Bi2OS2 (Cmc21) by GGA-PBEsol => calculated smallest direct gap 1.419 eV [experiment: Bi2OS2 (P4/nmm): optical gap 0.99 eV (from a Tauc plot that assumes a direct transition, at an unstated temperature, by diffuse reflectance, on a powder)]
Ga$_{3}$InAu$_{4}$Hf$_{4}$ (P$\bar{4}$3m), at 1 GPa by DD-r2SCANH => calculated smallest direct gap 0.836 eV